Calculated properties

With LDA+U, we obtain for strontium iron oxide (Sr3Fe2O5) (space group Immm) (under 4 GPa) a total magnetic moment per atom of 0.79 μ_B/atom. Calculations on CsOsF6 (caesium hexafluoroosmate(V)) (space group R-3m) (strained +3.6% in shear between [1-100] and [11-20]) with HSE06 yield a total magnetic moment per atom of 0.38 μ_B/atom. Calculations on intermetallic TaZrMn4 (space group F-43m) with LDA yield a total magnetic moment per atom of 0.34 μ_B/atom. Calculations on calcium iron oxide (Ca2FeO3) (space group P-3m1) with N12 yield a total magnetic moment per atom of 0.67 μ_B/atom. With GGA-PBEsol, we obtain for calcium rhodium phosphide (CaRhP) (space group P6_3/mmc) (at the lattice parameters of CaAuP) a total magnetic moment per atom of 0.00 μ_B/atom. Calculations on scandium manganese silicide (ScMn2Si2) (space group I4/mmm) with r²SCAN yield a total magnetic moment per atom of 0.89 μ_B/atom. With rev-vdW-DF2+SOC, we obtain for CuAu-I-type MnPt (+1.6% [001] uniaxial strain) a total magnetic moment per atom of 0.00 μ_B/atom. Calculations on sodium molybdenum bromide (Na2MoBr6) (space group R-3) (-4.5% uniaxial deformation along [11-20], cell otherwise fixed) with r²SCAN+rVV10 yield a total magnetic moment per atom of 0.22 μ_B/atom. With r²SCAN, we obtain for intermetallic VCo3Al2 (space group P4/mmm) (-1.2% [001] uniaxial strain) a total magnetic moment per atom of 0.38 μ_B/atom. Calculations on molybdenum vanadium selenide (MoVSe4) (space group P-6m2) (at the lattice parameters of MoVS4) with LDA yield a total magnetic moment per atom of 0.00 μ_B/atom. Calculations on Fe2Pd3Cu (space group P4/mmm) (on the lattice of Fe2Pd3Au) with GGA-PBEsol yield a total magnetic moment per atom of 1.13 μ_B/atom. Calculations on La2FeZnO6 (space group R-3) with mBEEF yield a total magnetic moment per atom of 0.20 μ_B/atom. With HSE06, we obtain for nickel platinum fluoride (NiPtF6) (space group R-3) a total magnetic moment per atom of 0.25 μ_B/atom. When NiPtF6 (R-3) is measured, the saturation moment per atom is 0.136 μB (LiSbF6 type, 4.2 K, magnetization vs 1/H). Calculations on intermetallic CoAu2CuSn2 (space group Immm) (-0.75% [100] uniaxial strain) with TASK (remark: not the ground state; doubtful: the run may have ended in a false, metastable or unconverged electronic or spin state) yield a total magnetic moment per atom of 0.26 μ_B/atom. Calculations on intermetallic VRh2Sn (space group I4/mmm) with HSE06 yield a total magnetic moment per atom of 0.56 μ_B/atom. Calculations on manganese iridium telluride (MnIrTe) (space group F-43m) with GGA-PBEsol yield a total magnetic moment per atom of 1.33 μ_B/atom. Calculations on intermetallic CoRh (space group Amm2) with OFR2 yield a total magnetic moment per atom of 1.12 μ_B/atom. Calculations on CCrFe2Sn (space group P4/mmm) (-3% [001] uniaxial strain) with r²SCAN+rVV10 yield a total magnetic moment per atom of 1.22 μ_B/atom. Calculations on L12 PtNi3 (space group Pm-3m) with r²SCAN yield a total magnetic moment per atom of 0.71 μ_B/atom. In experiments on PtNi3 (Pm-3m), the saturation moment per atom is 0.415 μB (Cu3Au type, 0 K, ordered state). With r²SCAN, we obtain for MnPd5 (space group Cmmm) a total magnetic moment per atom of 0.94 μ_B/atom. With PBEsol+SOC, we obtain for Na2MnSnBr6 (space group R3) a total magnetic moment per atom of 0.50 μ_B/atom. With WC, we obtain for strontium chromium niobium oxide (Sr2CrNbO6) (space group C2/m) (under 4 GPa) (remark: not the ground state) a total magnetic moment per atom of 0.30 μ_B/atom. With HSE06, we obtain for intermetallic FeRh2In (space group R-3m) (ε_biax = +2% in the (0001) plane) (remark: not the ground state) a total magnetic moment per atom of 0.00 μ_B/atom. With optB88-vdW, we obtain for ordered Sr0.5Ca0.5Fe2Ge2 (space group Cmmm) a total magnetic moment per atom of 0.64 μ_B/atom. Calculations on L21 Co2FeGa (ε_biax = +2.4% in the (001) plane) with rSCAN yield a total magnetic moment per atom of 1.32 μ_B/atom. Experimentally, unstrained Co2FeGa (Fm-3m) has a saturation moment per atom of 1.292 μB. With rVV10, we obtain for C2N2NiSSe (space group Cm) (+3% [010] uniaxial strain) a total magnetic moment per atom of 0.29 μ_B/atom. Calculations on chromium hafnium arsenide (CrHfAs2) (space group P-3m1) (ε_biax = +2% in the (0001) plane) with r²SCAN yield a total magnetic moment per atom of 0.00 μ_B/atom. Calculations on CuNiGe3O8 (space group Cm) (-0.75% biaxial strain in the (100) plane) with GGA-PBEsol (remark: doubtful: two programs disagree under PBEsol) yield a total magnetic moment per atom of 0.23 μ_B/atom. Calculations on calcium rhenium fluoride (CaReF6) (space group R-3) with PBEsol+SOC yield a total magnetic moment per atom of 0.36 μ_B/atom. Calculations on SrIrFeGe2 (space group F222) with r²SCAN yield a total magnetic moment per atom of 0.52 μ_B/atom. Calculations on FeB-type manganese monoboride (space group Pnma) (ε_biax = -1% in the (100) plane) with r²SCAN yield a total magnetic moment per atom of 1.04 μ_B/atom. In experiments on unstrained MnB (Pnma), the saturation moment per atom is 0.96 μB. Calculations on zinc manganese tin oxide (ZnMn2SnO6) (space group R3) with r²SCAN yield a total magnetic moment per atom of 0.80 μ_B/atom.